DFT results

With DFT-HSE06, we obtain for CdSiN₂ (No. 33) a computed smallest direct gap of 3.38 eV, a theoretical density of 5.93 g/cc and an energy above the convex hull of competing phases of 82 meV per atom.
Calculations on ordered ZnSiSb₁.₅P₀.₅ (No. 5) with DFT-HSE06 yield a computed energy gap of 1.28 eV.
Calculations on LaPt₂Al (No. 62) with DFT-r2SCAN yield a bulk modulus of 112 GPa.
With HSE06+D3, we obtain for Pb18MnTiO22 (I4) a computed E_gap with SO coupling of 2.27 eV, a theoretical density of 9.39 g/cc and an energy above the convex hull of competing phases of 56 meV per atom.
With DFT-r2SCAN, we obtain for ZrCu₅B₂ (No. 71) a bulk modulus of 187 GPa.
With DFT-r2SCAN, we obtain for Ba2Y2O5 (C2/m) a theoretical density of 5.65 g/cc, an energy above the convex hull of competing phases of 57 meV per atom and an atomization energy per atom of 6.28 eV/atom.
With DFT-r2SCAN, we obtain for SrGa₄O₇ (No. 15) a bulk modulus of 102 GPa.
Calculations on LaIr₅Si₂ (No. 71) with DFT-r2SCAN yield a volume of 16.3 Å³/atom.
Calculations on the Ca₃Ni₃Zn (010) surface (No. 63) (spin polarization neglected) with r2SCAN+rVV10 yield an E_surf of 0.88 J/m2.
With DFT-r2SCAN, we obtain for the Hf₂Ta₂Al₃ (112̄3) surface (No. 191) an E_surf of 2.44 J/m2.
Calculations on Cu₃Ni₄ZrO₁₂ (No. 204) with DFT-r2SCAN yield a magnetic moment per atom of 0.25 μB/atom.
With DFT-r2SCAN, we obtain for ScMo (No. 227) a magnetic moment per atom of 0.00 μB/atom.
With the study of a defect (r2SCAN, against HSE06's band edges, with one trapped carrier's self-interaction removed), we obtain for interstitial Na in La2Ti2O7 (P21) a mid-gap defect formation energy in the most favourable chemical-potential limit of -0.51 eV and an E_f(Na_i) at E_F = E_VBM + E_g/2 with μ_Na at its elemental value of -1.02 eV.
With r2SCAN+rVV10, we obtain for Sc₅Co₂In₄ (No. 55) an E_f of -0.50 eV/atom.
With r2SCAN+rVV10, we obtain for the CuCd₈Sb₁₅ (101̄) surface (No. 1) (remark: perhaps lowered by a distortion) an E_surf of 0.49 J/m2.
Calculations on Ti(NO₃)₄ (No. 14) with r2SCAN+rVV10 yield a STH level depth of 2.98 eV and an E_ST (hole) of 1.063 eV.
Calculations on a neutral N vacancy in rock-salt YN (Fm-3m) with r2SCAN with the RPA's correction yield a RPA-corrected E_f(V_N) of 2.81 eV.
With r2SCAN+rVV10, we obtain for Pt₃Te₈ (No. 148) a volume of 25.1 Å³/atom.
With r2SCAN+rVV10, we obtain for a neutral Se monovacancy (VSe) in YBi₂Cu₂O₄Se₂ (No. 139) (Se-rich) a formation energy of 1.93 eV.
Calculations on Si₂(CN₂)N₂ (No. 41) with the study of doping limits (r2SCAN, against HSE06's band edges) yield an n-type dopability limit below the conduction-band minimum (CBM) of 0.87 eV and a Fermi-level limit for hole doping, measured upward from the top of the valence band of -0.32 eV.
With DFT-r2SCAN, we obtain for an interstitial Si atom (Siᵢ) in monoclinic Ni₄B₃ (remark: with one B atom pushed out of its site, with the framework broken) a single-atom silicon binding energy in the host of -1.79 eV.
With DFT-r2SCAN, we obtain for NbNi₂Ir (No. 59) a bulk modulus of 258 GPa.
Calculations on CuScSe₂ (No. 156) with DFT-HSE06 yield a computed energy gap of 1.57 eV.
With DFT-r2SCAN, we obtain for KLaTe4 (P4/nbm) a theoretical density of 5.20 g/cc, an energy above the convex hull of competing phases of 3 meV per atom and an atomization energy per atom of 3.50 eV/atom.
Calculations on the Tm₁₃In₂ (100) surface (No. 12) with DFT-r2SCAN yield an E_surf of 1.17 J/m2.
With DFT-r2SCAN, we obtain for the MnAl₃ (112) surface (No. 139) (remark: on (112), C next to Al, H to Mn) a r2SCAN energy of CH₄ fragments coadsorbed on neighboring sites of 0.71 eV.
Calculations on Sc6ZnTe2 (Pnma) with r2SCAN+rVV10 (remark: the magnetic order is undecided) yield a magnetic moment per atom of 0.03 μB/atom.
With DFT-r2SCAN, we obtain for the (1-11) surface of In24GaAl7N32 (P1) an E_surf of 1.55 J/m2.
With r2SCAN+U, we obtain for spinel ZnFe2O4 (Fd-3m) an elastic shear modulus of 75 GPa and a tensile modulus of 198 GPa. Experiment gives it a shear modulus of 62.5 GPa (single crystal, Hill average of ultrasonic elastic constants of Watanabe et al.).
With r2SCAN with spin-orbit coupling, we obtain for AgCd2GaS4 (Pmn21) a r²SCAN spin-splitting energy ΔE at the VBM of 0.000 meV, a linear spin-splitting coefficient at the valence band maximum (r2SCAN) of 0.05 eV Å, a Rashba contribution to the spin texture at the valence band edge (r2SCAN) of 0.00 %, a CBM spin splitting (r2SCAN) of 0.000 meV and a r²SCAN linear spin-splitting constant α_CBM of 0.02 eV Å.
Calculations on Fe₅Zn₃ (No. 65) with DFT-r2SCAN (remark: the magnetic order is undecided) yield a maximum magnetic moment on an individual atom of 2.85 Bohr magnetons, a volume magnetization μ_0M of 1.57 T, a magnitude of the spin polarisation P at the Fermi energy of 42 % and a magnetic energy difference ΔE = E_other − E_FM (lowest-energy other order) of 0.0 meV per magnetic atom.
Calculations on the Fe₆CoAl (011̄2) surface (No. 166) with DFT-r2SCAN yield an E_surf of 2.60 J/m2.